DFT results

r²SCAN predicts that LaYCu2Al6 [Amm2] has a density of 4.558 g/cm³, a mean distance to the nearest neighbour of 2.554 Å, a lattice constant a of 5.956 Å, a lattice constant b of 5.949 Å, a lattice constant c of 10.63 Å and a mean distance from the Al site to its first shell of neighbours of 2.433 Å.
HSE predicts that tetragonal AgAuZnSiSe4 [I-4] has a density of 6.121 g/cm³, a mean distance to the nearest neighbour of 2.408 Å, a lattice constant a of 5.613 Å, a lattice constant c of 12.30 Å and a mean distance from the Au site to its 4 nearest neighbours of 2.615 Å.
r²SCAN predicts that LaCuAl6 [P4/mmm] has a density of 3.947 g/cm³, a mean distance to the nearest neighbour of 2.634 Å, a lattice constant a of 4.338 Å, a lattice constant c of 8.145 Å and a mean distance from the Cu site to its 8 nearest neighbours of 2.546 Å.
GGA-PBEsol predicts that orthorhombic Ta2Mn2IrRh3 [Fmmm] has a density of 14.47 g/cm³, a mean distance to the nearest neighbour of 2.687 Å, a lattice constant a of 7.461 Å, a lattice constant b of 7.735 Å, a lattice constant c of 7.737 Å and a mean distance from Ir to its 12 nearest neighbours of 2.703 Å.
r²SCAN predicts that SrNi2Si2 [I4/mmm] has a density of 5.180 g/cm³, a mean distance to the nearest neighbour of 2.478 Å, a lattice constant a of 4.049 Å, a lattice constant c of 10.21 Å and a mean distance from the Ni site to its 4 nearest neighbours of 2.292 Å.
r²SCAN predicts that tetragonal Ir4Pt2NiRhAl4 [I4mm] has a density of 14.49 g/cm³, a mean distance to the nearest neighbour of 2.545 Å, a lattice constant a of 4.095 Å, a lattice constant c of 19.53 Å, a mean distance from Ni to its 13 nearest neighbours of 2.725 Å and a mean distance from Rh to its 13 nearest neighbours of 2.724 Å.
r²SCAN predicts that cubic CaIr3B [Pm-3m] has a density of 14.27 g/cm³, a mean distance to the nearest neighbour of 2.263 Å, a lattice constant a of 4.180 Å and a mean distance from the Ir site to its first shell of neighbours of 2.090 Å.
r²SCAN gives CuAl2-type Zr2Ni a density of 7.296 g/cm³, a mean distance to the nearest neighbour of 2.708 Å, a lattice constant a of 6.471 Å, a lattice constant c of 5.242 Å and a mean distance from the Zr site to its 15 nearest neighbours of 3.153 Å. As measured, Zr2Ni (I4/mcm) has a density of 7.234 g/cm³ (single crystal, 293 K) and a = 6.509, c = 5.259 Å (303 K, powder XRD).
GGA-PBEsol gives tetragonal MgCoNi2C [P4/mmm] a density of 6.670 g/cm³, a mean distance to the nearest neighbour of 2.023 Å, a lattice constant a of 3.791 Å, a lattice constant c of 3.682 Å and a mean distance from the Co site to its 2 nearest neighbours of 1.841 Å.
r²SCAN gives orthorhombic Zr3Mn3Co3SiGe2 [Imm2] a density of 8.184 g/cm³, a mean distance to the nearest neighbour of 2.567 Å, a lattice constant a of 4.225 Å, a lattice constant b of 12.67 Å, a lattice constant c of 5.977 Å and a mean distance from Ge to its 8 nearest neighbours of 2.602 Å.
r²SCAN predicts that cubic Na3AgCl3Br [Pm-3m] has a density of 3.311 g/cm³, a mean distance to the nearest neighbour of 2.834 Å, a lattice constant a of 5.668 Å, a mean distance from Na to its 6 nearest neighbours of 2.834 Å and a mean distance from Ag to its 6 nearest neighbours of 2.834 Å.
r²SCAN gives cubic ScRuNiSn [F-43m] a density of 8.550 g/cm³, a mean distance to the nearest neighbour of 2.732 Å, a lattice constant a of 6.310 Å and a mean distance from the Ru site to its 8 nearest neighbours of 2.732 Å.
r²SCAN gives tetragonal SrZnSi3 [I4mm] a density of 4.080 g/cm³, a mean distance to the nearest neighbour of 2.655 Å, a lattice constant a of 4.473 Å, a lattice constant c of 9.654 Å and a mean distance from the Zn site to its 5 nearest neighbours of 2.536 Å.
r²SCAN predicts that YAuAg [Cmcm] has a density of 10.14 g/cm³, a mean distance to the nearest neighbour of 2.918 Å, a lattice constant a of 4.574 Å, a lattice constant b of 9.754 Å, a lattice constant c of 5.779 Å and a mean distance from the Au site to its 9 nearest neighbours of 2.956 Å.
r²SCAN predicts that hexagonal SrAuAs [P-6m2] has a density of 8.015 g/cm³, a mean distance to the nearest neighbour of 2.836 Å, a lattice constant a of 4.481 Å, a lattice constant c of 12.85 Å and a mean distance from the As site to its 3 nearest neighbours of 2.588 Å.
r²SCAN predicts that rhombohedral Hg4MgSeTe4 [R3m] has a density of 6.926 g/cm³, a mean distance to the nearest neighbour of 2.781 Å, a lattice constant a of 4.588 Å, a lattice constant c of 55.87 Å and a mean distance from the Mg site to its 4 nearest neighbours of 2.794 Å.
r²SCAN gives orthorhombic HgSnBiP [I2_12_12_1] a density of 7.463 g/cm³, a mean distance to the nearest neighbour of 2.655 Å, a lattice constant a of 6.086 Å, a lattice constant b of 6.349 Å, a lattice constant c of 12.88 Å and a mean distance from the P site to its 4 nearest neighbours of 2.584 Å.
r²SCAN predicts that monoclinic BaSrHfS4 [P2_1/m] has a density of 4.308 g/cm³, a mean distance to the nearest neighbour of 2.570 Å, a lattice constant a of 7.113 Å, a lattice constant b of 6.997 Å, a lattice constant c of 8.655 Å and a β of the conventional cell of 107.9 °.
r²SCAN predicts that rhombohedral CsLi2ScBr6 [R-3] has a density of 3.226 g/cm³, a mean distance to the nearest neighbour of 2.767 Å, a lattice constant a of 6.794 Å, a lattice constant c of 25.92 Å and a mean distance from the Sc site to its 6 nearest neighbours of 2.658 Å.
r2SCAN+D3(BJ) predicts that monoclinic H4SnAs2F2 [C2/m] has a density of 3.751 g/cm³, a mean distance to the nearest neighbour of 1.668 Å, a lattice constant a of 12.56 Å, a lattice constant b of 4.157 Å, a lattice constant c of 5.457 Å and a β of the conventional cell of 105.1 °.
r2SCAN+rVV10 gives monoclinic SrGe2Br6 [C2/m] a density of 4.145 g/cm³, a mean distance to the nearest neighbour of 2.823 Å, a lattice constant a of 17.20 Å, a lattice constant b of 4.174 Å, a lattice constant c of 8.030 Å and a β of the conventional cell of 98.24 °.
GGA-PBEsol predicts that Eu2Mg2SiGe [Pmc21] has a density of 5.443 g/cm³, a mean distance to the nearest neighbour of 2.865 Å, a lattice constant a of 4.428 Å, a lattice constant b of 8.388 Å, a lattice constant c of 7.445 Å and a mean distance from the Eu site to its 16 nearest neighbours of 3.476 Å.
r²SCAN gives tetragonal Mo2IrRu5Al4 [I4/mmm] a density of 10.05 g/cm³, a mean distance to the nearest neighbour of 2.599 Å, a lattice constant a of 4.225 Å, a lattice constant c of 18.46 Å, a mean distance from Ir to its 13 nearest neighbours of 2.733 Å and a mean distance from Ru to its 13 nearest neighbours of 2.764 Å.
HSE predicts that SbAsO4 [I41/a] has a density of 5.968 g/cm³, a mean distance to the nearest neighbour of 1.808 Å, a lattice constant a of 5.025 Å, a lattice constant c of 11.49 Å and a mean distance from Sb to its 8 nearest neighbours of 2.411 Å.
r²SCAN gives TiW2Pt [Ama2] a density of 16.19 g/cm³, a mean distance to the nearest neighbour of 2.546 Å, a lattice constant a of 5.025 Å, a lattice constant b of 7.121 Å, a lattice constant c of 7.002 Å and a mean distance from the W site to its 14 nearest neighbours of 2.909 Å.
r²SCAN gives Cs2RbTlCl4 [I4/mmm] a density of 3.710 g/cm³, a mean distance to the nearest neighbour of 3.356 Å, a lattice constant a of 6.785 Å, a lattice constant c of 13.56 Å, a mean distance from Rb to its 6 nearest neighbours of 3.423 Å and a mean distance from Cs to its 6 nearest neighbours of 3.393 Å.
r2SCAN+rVV10 gives Zr2S3Se [Pm] a density of 4.193 g/cm³, a mean distance to the nearest neighbour of 2.582 Å, a lattice constant a of 5.968 Å, a lattice constant b of 3.702 Å, a lattice constant c of 6.410 Å and a β of the conventional cell of 90.10 °.
r²SCAN gives SrFeOsO6 [P312] a density of 6.066 g/cm³, a mean distance to the nearest neighbour of 1.940 Å, a lattice constant a of 5.078 Å, a lattice constant c of 5.267 Å and a mean distance from Os to its 6 nearest neighbours of 1.910 Å.
GGA-PBEsol predicts that trigonal Gd3As2Bi [P-3m1] has a density of 8.677 g/cm³, a mean distance to the nearest neighbour of 2.942 Å, a lattice constant a of 4.182 Å, a lattice constant c of 10.49 Å and a mean distance from the Gd site to its 6 nearest neighbours of 2.984 Å.
r²SCAN gives cubic V6AlSb [Pm-3] a density of 6.608 g/cm³, a mean distance to the nearest neighbour of 2.413 Å, a lattice constant a of 4.851 Å and a mean distance from the Sb site to its 12 nearest neighbours of 2.738 Å.
r²SCAN gives tetragonal Ti4WPd3 [P4/mmm] a density of 9.196 g/cm³, a mean distance to the nearest neighbour of 2.709 Å, a lattice constant a of 3.241 Å, a lattice constant c of 11.94 Å and a mean distance from the W site to its 12 nearest neighbours of 2.867 Å.
r²SCAN predicts that half-Heusler TiRhBi has a density of 9.851 g/cm³, a mean distance to the nearest neighbour of 2.701 Å, a lattice constant a of 6.237 Å and a mean distance from the Rh site to its 8 nearest neighbours of 2.701 Å.